Computed values

1. RuNbO4 in Pc: r2SCAN atomic volume 15.3 Å3/atom
2. CsBe2F5 in P321: HSE06 atomic volume 16.8 Å3/atom; vs experiment: CsBe2F5 (P4132): volume 15.62 Å³/atom (diffraction)
3. Sc2NiIr5B2 in P4/mbm: r2SCAN atomic volume 13.2 Å3/atom
4. Na2SbAsSe4 in Pc: r2SCAN atomic volume 27.6 Å3/atom
5. Rb2CuFeCl6 in Fm-3m: r²SCAN+rVV10 atomic volume 23.3 Å3/atom
6. lithium fluoride (LiF) in P6_3/mmc: HSE06 atomic volume 8.4 Å3/atom; vs experiment: LiF (Fm-3m): volume 8.17 Å³/atom (diffraction)
7. silver(II) fluoride (AgF2) in I4/mcm: r2SCAN atomic volume 13.8 Å3/atom; vs experiment: AgF2 (Pbca): volume 13.59 Å³/atom (diffraction)
8. Rb4Cu5O10 in C2/m: r2SCAN atomic volume 16.7 Å3/atom
9. Ca2VWO6 in P2_1/c: r²SCAN+rVV10 atomic volume 11.4 Å3/atom
10. KPd3Pb2 in P6/mmm: r2SCAN atomic volume 23.2 Å3/atom
11. β-molybdenum diboride: PBEsol atomic volume 9.0 Å3/atom; vs experiment: MoB2 (P6/mmm): volume 8.27 Å³/atom (diffraction)
12. SrIn2P2 in P6_3/mmc: r2SCAN atomic volume 26.4 Å3/atom; vs experiment: volume 25.86 Å³/atom (90 K, diffraction)
13. Mn2Co4InSb in P4/mmm: PBE atomic volume 13.4 Å3/atom
14. inverse Heusler Fe2NiAl: PBE atomic volume 11.8 Å3/atom
15. KNiO2 in C2/m: r²SCAN+U atomic volume 11.8 Å3/atom
16. YbAgSb in Pnma: r2SCAN atomic volume 24.3 Å3/atom; vs experiment: volume 24.57 Å³/atom (diffraction)
17. CaY2ZrO6 in Ibca: r2SCAN atomic volume 14.3 Å3/atom
18. CsPdF3 in P6_3/mmc: r2SCAN atomic volume 17.4 Å3/atom
19. Rb2NaAgBr6 in I4/m: r²SCAN+rVV10 atomic volume 31.9 Å3/atom
20. RbVWBr6 in P312: r²SCAN+U+rVV10 atomic volume 33.6 Å3/atom
21. K2NiF6 in Fm-3m: HSE06 atomic volume 15.4 Å3/atom
22. ordered Hf0.5Zr0.5B2 in Cmmm: r2SCAN atomic volume 10.7 Å3/atom
23. rhenium tetrafluoride (ReF4) in Fdd2: r2SCAN atomic volume 13.5 Å3/atom
24. cotunnite-type SrH2 in Pnma: HSEsol atomic volume 14.3 Å3/atom; vs experiment: volume 14.93 Å³/atom (293 K, diffraction)